crystal & space group & case & functional & remark & result & expt. \\
\hline
ordered Cd$_{0.5}$Zn$_{0.5}$Te & R3m & - & RPBE & doubtful: it includes the strain energy of another functional's geometry & heat of formation -0.46 eV atom⁻¹ & - \\
orthorhombic MgSiN2 & Pna21 & +2% uniaxial strain along [100] & GGA-PBE & - & electron band mass 0.34 mₑ & - \\
ZrS2 & Fm-3m & - & GFN1-xTB (tight binding) & - & average Fermi velocity 0.909 10⁵ m/s; ΔE relative to P42/nmc 31.35 meV atom⁻¹ & - \\
ZnAg2Sn & Fm-3m & - & GGA-PBEsol & - & average volume per atom 18.2 A^3/atom & - \\
cubic vacancy-ordered double perovskite SnRb$_2$I$_6$ & - & (001) in-plane biaxial strain of +2.4% & PBE+D3(BJ) & doubtful: the gap is so narrow that the bands may be crossed or inverted & theoretical E$_g$ (direct) 0.137 eV & - \\
ordered Hf$_{0.75}$Zr$_{0.25}$O$_2$ & P$\bar{4}$m2 & (001) in-plane biaxial strain of -1% & GGA-PBE & - & electron band mass 1.05 mₑ & - \\
FePtPdNi & Pmmm & - & GGA-PBE & - & unit-cell parameter a 3.677 Å; lattice constant b 3.849 Å; cell length c 3.868 Å; crystal density 12.62 g/cc; mean NN distance 2.661 Å; shortest Pd nearest-neighbour distance 2.661 Å & - \\
NbW2ReS8 & Pmm2 & +1.6% uniaxial strain along [001] & rev-vdW-DF2 & - & average volume per atom 18.3 A^3/atom & - \\
YGaAl2N4 & P-42m & - & SevenNet-0+D3(BJ) (machine-learned potential) & - & lowest zone-centre optic mode frequency (negative when imaginary) 164.0 cm⁻¹ & - \\
ordered SnS$_{1.5}$Se$_{0.5}$ & - & 2D slab & HSE06@PBE & - & theoretical band-gap energy 1.83 eV & - \\
ilmenite-type ZnSiO$_3$ & - & - & PBEsol+U & - & average volume per atom 8.6 A^3/atom & ZnSiO3 (C2/c): volume 11.05 Å³/atom (diffraction) \\
pyrochlore Hf$_2$Dy$_2$O$_7$ & - & +0.5% strain applied along the [110] axis & PET-OMat-S (machine-learned potential) & - & average volume per atom 13.2 A^3/atom & - \\
W$_2$NiAgO$_8$ & C2/c & - & PBE+U & - & unit-cell parameter a 9.634 Å; lattice constant b 11.83 Å; cell length c 5.097 Å; β (conventional cell) 92.70 degrees & - \\
Ti$_2$ZrHfO$_8$ & C222 & (100) in-plane biaxial strain of +1% & GGA-PBE & doubtful & electron band mass 0.83 mₑ & - \\
SnPb$_3$Te$_4$ & P4/mmm & (001) in-plane biaxial strain of +1.2% & GFN1-xTB (tight binding) & - & average volume per atom 29.7 A^3/atom & - \\
Pb$_3$STe$_2$ & I4/mmm & - & PET-MAD-S 1.6 (machine-learned potential) & - & average volume per atom 32.4 A^3/atom & - \\
Au$_3$Li$_2$H$_6$ & C2/m & - & GGA-PBE & - & average volume per atom 12.5 A^3/atom & - \\
NaAgCl2 & P-3m1 & - & GLLB-SC & - & electron band mass 0.47 mₑ & - \\
AlInO$_3$ & I4/mcm & - & GGA-PBEsol & - & electron band mass 0.22 mₑ & - \\
TiHfPb$_2$O$_6$ & P4/mmm & pressure: 10 GPa & PBE0 & - & theoretical E$_g$ (direct) 3.505 eV & - \\
ordered W$_{0.5}$Mo$_{0.5}$Se$_2$ & P$\bar{6}$m2 & (0001) in-plane biaxial strain of -1.5% & PET-MAD-S 1.6+D3(BJ) (machine-learned potential) & - & ΔE vs. the undeformed cell 6.152 meV atom⁻¹; average in-plane stress (tensile positive) -3.233 GPa & - \\
MgSb$_2$VO$_6$ & R3 & - & PBE+U & - & unit-cell parameter a 5.653 Å; cell length c 14.45 Å & - \\
beta-MoSi2 & P6222 & - & PET-OMat-S (machine-learned potential) & - & incompressibility 198 GPa & MoSi2 (tetragonal, I4/mmm): bulk modulus 193.5 GPa (sample density 6.041 g/cm3, about 97% dense) \\
Ta$_2$Sn$_2$O$_7$ & Fd$\bar{3}$m & - & GGA-PBE & - & unit-cell parameter a 10.72 Å; crystal density 7.659 g/cc; mean NN distance 2.094 Å & a = 10.57 Å (sukulaite), density 8.33 g/cm³ (sukulaite, synthetic) \\